DFT results

Formula & Space group & Case & Theory & Remark & Volume per atom [Å³ per atom] & experimental value \\
\hline
WNbC & Pmn2$_{1}$, #31 & - & PET-OMAD-S (machine-learned potential) & - & 12.9 & - \\
Ca$_{2}$N & R$\bar{3}$m, #166 & - & DFT (PBEsol) & - & 23.2 & volume = 24.02 Å³/atom (298 K, diffraction) \\
hexagonal NbB$_{2}$ & - & biaxial ε$_{∥}$ = +1%, (11$\bar{2}$0) plane & DFT (PBEsol) & - & 9.2 & - \\
anti-rutile Ti$_{2}$N & - & biaxial ε$_{∥}$ = +3.6%, (001) plane & DFT-LDA & - & 12.5 & unstrained Ti2N (P42/mnm): volume = 12.37 Å³/atom (diffraction) \\
Al$_{3}$CuCo & P3m1, #156 & - & EAM (force field) & - & 15.7 & - \\
L12 ScAl3 & Pm-3m & - & DFT (PBE) & - & 17.3 & - \\
rock-salt ScAs & - & at 15 gigapascals & r2SCAN meta-GGA & - & 18.1 & ScAs (Fm-3m) at ambient pressure: volume = 20.39 Å³/atom (diffraction) \\
hexagonal LiO & P63/mmc & - & DFT (PBE) & - & 8.3 & volume = 8.47 Å³/atom (diffraction) \\
ZnBa & Pm$\bar{3}$m, #221 & - & rSCAN & - & 34.3 & - \\
Ag & - & biaxial ε$_{∥}$ = -0.75%, (001) plane & SCC-DFTB (tight binding) & doubtful: the k-mesh, or the interpolation on it, may be too coarse & 19.3 & unstrained Ag (Fm-3m): volume = 17.05 Å³/atom (293 K, diffraction) \\